Compound & Space group & Case & measured & Functional & Volume [Å³/atom] \\
\hline
ordered Sc3Al0.5Ga0.5Si2 & No. 12 & -0.8% isotropic strain within the (001) plane & - & hybrid DFT (HSE06) & 18.4 \\
BeSeTe2Zn2 & No. 186 & - & - & PBE0 & 24.8 \\
AgAlZr2 & No. 123 & - & - & DFT (LDA) & 18.3 \\
PbSe2Sn & No. 123 & +0.8% isotropic strain within the (001) plane & - & BEEF-vdW & 30.3 \\
As2Ga6PSb3 & No. 156 & - & - & DFT (r2SCAN) & 25.3 \\
ordered NaHf0.5Zr1.5N3 & No. 8 & - & - & MACE-MPA-0 (machine-learned potential) & 13.2 \\
cubic spinel cadmium indate & - & +2.4% isotropic strain within the (111) plane & unstrained CdIn2O4 (Fd-3m): volume 13.75 Å³/atom (diffraction) & MACE-MPA-0 (machine-learned potential) & 14.9 \\
AgAu2CaZn2 & No. 164 & - & - & DFT (LDA) & 17.6 \\
MgMo2O4 & Fd-3m & at 3 GPa & - & BLYP & 11.5 \\
ordered In0.5Ga0.5S0.75Se0.25 & No. 160 & +1% isotropic strain within the (0001) plane & - & r2SCAN+D3(BJ) & 25.1 \\
L12 CuPd3 & - & - & - & r2SCAN+D3(BJ)-ATM & 14.0 \\
AuI4Li2Na & No. 121 & - & - & DFT (r2SCAN) & 35.7 \\
AlH6NaRb2 & No. 225 & - & - & DFT (r2SCAN) & 14.2 \\
SeTe2 & No. 160 & - & - & r2SCAN+D4 & 31.1 \\
Rh7Ta & No. 225 & - & - & hybrid DFT (HSE06) & 13.9 \\
iodine trichloride & No. 2 & at p = 2 GPa & ICl3 (P-1) at ambient pressure: volume 29.24 Å³/atom (123 K, diffraction) & r2SCAN+D3(BJ) & 26.8 \\
distrontium cuprate & No. 71 & - & volume 14.54 Å³/atom (diffraction) & HSE12 & 14.4 \\
germanium disulfide & No. 122 & at p = 6 GPa & GeS2 (I-42d) at ambient pressure: volume 22.88 Å³/atom (diffraction) & BEEF-vdW & 20.6 \\
Au3BiH3La3PSb & No. 146 & - & - & HSEsol & 19.6 \\
PtPb3SeTe3 & R3m & - & - & r2SCAN+rVV10 & 28.9 \\
CuAu-ordered CuInS2 & P-4m2 & +0.5% biaxial strain in the (001) plane & unstrained CuInS2 (I-42d): volume 21.22 Å³/atom (diffraction) & DFT (r2SCAN) & 21.3 \\
La2NiPd3As4 & C222 & - & - & DFT (PBEsol) & 18.4 \\
LuSSi & No. 129 & - & - & r2SCAN+SOC & 18.8 \\
C2PSV4 & No. 187 & - & - & DFT (r2SCAN) & 11.1 \\